Crystal & Symmetry & Case & Method & Remark & Result & measured \\
\hline
HfV$_{2}$N$_{3}$ & I4/mmm, tetragonal & - & PBE & doubtful: it includes the strain energy of another functional's geometry & heat of formation -1.4 eV per atom & - \\
TiMoN$_{2}$ & R$\bar{3}$m, rhombohedral & - & PBE & - & heat of formation -0.9 eV per atom & - \\
ScNbO4 & Cmmm & on the lattice of YNbO4 & PBEsol & - & computed band gap 2.0 eV & unstrained ScNbO4 (monoclinic wolframite-type, P2/c): band gap = 4.8 eV (powder, UV-vis diffuse reflectance) \\
KBa$_{4}$Sb$_{3}$O & I4/mcm, tetragonal & +1% [001] uniaxial strain & PBE & - & cell volume per atom 38 Å³ per atom & - \\
TlGaS2 & P-6m2 & - & SevenNet-0 (machine-learned potential) & doubtful: it includes the strain energy of another functional's geometry & heat of formation -0.3 eV per atom & - \\
Mo6Fe11C5 & C2/m & - & PBE & - & cell length a 10.88 angstrom; b 7.648 angstrom; c lattice constant 6.506 angstrom; ∠(a, c) of the conventional cell 120.5 deg & - \\
TiSiC$_{2}$ & P6$_{3}$mc, hexagonal & - & PBEsol & doubtful & static k value 24 & - \\
D022 NbPd$_{3}$ & - & (100) biaxial strain, ε = -1.2% & PET-OMat-S (machine-learned potential) & - & E$_{strain}$ 3.197 meV atom⁻¹; half-trace of the in-plane stress tensor (compression negative) -2.777 GPa & - \\